crystal	symmetry	system	theory	remark	result	lab value
anti-CdI2-type ditantalum carbide	-	biaxial ε∥ = -1%, (0001) plane	WC	-	DOS within ~0.2 eV of EF 0.228 states/eV per atom	-
In2AuNi	P2/m	+1.5% biaxial strain in (100), no Poisson relaxation	PBE	-	DOS within ~0.4 eV of EF 0.396 states/eV per atom; average of the two in-plane principal stresses (tension taken as positive) 2.612 GPa	-
AlNaTe2	I4/mcm	-	PBEsol	doubtful	hole effective mass mh* harmonically averaged over directions 0.479 m₀	-
Hf2ZrBa3O9	Cmmm	-	MACE-MPA-0+D3(BJ) (machine-learned potential)	without LO-TO splitting	top zone-centre optical mode 760 cm^-1	-
Na6SiWO8	P2	biaxial ε∥ = -0.5%, (100) plane	r2SCAN0	-	computed E_gap 5.57 eV	-
WSeTe	P-6m2	+0.75% biaxial strain in the (0001) plane	r2SCAN+D3(BJ)	-	conduction-band effective mass 0.43 m₀	-
In5C3N	P6_3mc	-	PBEsol	-	calculated density 6.974 g/cm3; average nearest-neighbor distance 2.189 Å; cell parameter a 3.691 Å; unit-cell edge length c 25.19 Å; mean first-shell distance ⟨R⟩ for the In site 2.220 Å	-
WZr2HfF12	R-3m	-	PET-OMat-S (machine-learned potential)	doubtful: it relaxed to a cell whose proportions differ from the given one's by over 8%	elastic stiffness constant C44 59.73 GPa; VRH Poisson's ratio 0.375; longitudinal wave velocity of the polycrystalline aggregate 4.900 km s⁻¹; S-wave velocity of the polycrystalline material 2.189 km s⁻¹; Debye temperature ΘD from the average sound velocity 276.4 K	-
KBBF (Be2KBO3F2)	-	-2.25% biaxial strain in (0001), no Poisson relaxation	r2SCAN	doubtful	hole effective mass mh* harmonically averaged over directions 1.955 m₀	-
MnCr2Sb3	P-3m1	-	PBEsol	-	calculated density 7.562 g/cm3; average nearest-neighbor distance 2.685 Å; cell parameter a 3.970 Å; unit-cell edge length c 16.86 Å; mean Sb-site bond distance (CN = 6) 2.689 Å	-
CuAu I	-	-	MACE-MPA-0 (machine-learned potential)	-	bulk modulus 132 GPa	CuAu (alloy, Fm-3m): bulk modulus 163 GPa ((C11+2C12)/3 from measured elastic constants)
Nb2TaHf3C6	P-3m1	biaxial ε∥ = -2.4%, (11-20) plane	PBE	-	cell parameter a 3.174 Å; unit-cell edge length c 15.46 Å; calculated density 11.78 g/cm3; average nearest-neighbor distance 2.211 Å; minimum first-shell coordination distance d_min of C 2.196 Å; longest C bond length in the first coordination shell 2.303 Å	-
SrAl2ZrO6	R32	-	PBEsol	-	computed Eg^dir 3.503 eV	-
Bi5SbS9	-	ultrathin sheet	LDA	-	conduction-band effective mass 0.15 m₀	-
Bi3AsSe2S	Cm	external pressure of 8 GPa	PBEsol	-	V/N 22.1 Å³ per atom	-
ZrTi2TaSi4	Pmmm	at 16 GPa	PBEsol	-	computed E_gap 0.00 eV	-
lanthanum metal	I4/mmm	-	PBEsol	doubtful: the cell is unstable against strain in DFT	elastic stiffness constant C11 25.13 GPa; elastic stiffness constant C12 52.82 GPa; elastic stiffness constant C13 12.78 GPa; elastic stiffness constant C33 53.74 GPa; elastic stiffness constant C44 19.24 GPa	-
wurtzite ZnSe	P63mc	-	PET-MAD-S 1.6 (machine-learned potential)	-	elastic stiffness constant C44 23.91 GPa; VRH Poisson's ratio 0.296; longitudinal wave velocity of the polycrystalline aggregate 4.327 km s⁻¹; S-wave velocity of the polycrystalline material 2.328 km s⁻¹; Debye temperature ΘD from the average sound velocity 272.9 K	ZnSe (F-43m): Poisson's ratio 0.29, longitudinal speed of sound 4.27 km/s (298 K), transverse speed of sound 2.46 km/s; ZnSe (cubic, F-43m): Debye temperature 270 K (single crystal)
H2SeO3	P1	external pressure of 4 GPa	GLLB-SC	-	computed Eg^dir 7.136 eV	-
CuNa2F4	P2_1/c	-	PBE+U	doubtful	conduction-band effective mass 4.56 m₀	-
Pb2MoHfS4	P-6m2	+1.5% uniaxial strain parallel to [1-100]	optB88-vdW	-	V/N 23.3 Å³ per atom	-
SnCd4SiO8	I-4	-	HSE06@PBE	-	computed E_gap 2.48 eV	-
FeNi2Co	I-4m2	-	PBEsol	-	DOS within ~0.2 eV of EF 1.019 states/eV per atom; average vF 2.639 10⁵ m/s; near-EF spin polarization -67.01 %; highest spin moment of any atom 2.582 μ_B; Drude ħω_p (rms average over x, y and z) 5.763 eV; Drude plasma frequency for light polarized in the basal plane 5.721 eV	-
tungsten(IV) selenide	-	ultrathin sheet	optB88-vdW	-	formation energy per atom -0.46 eV per atom	-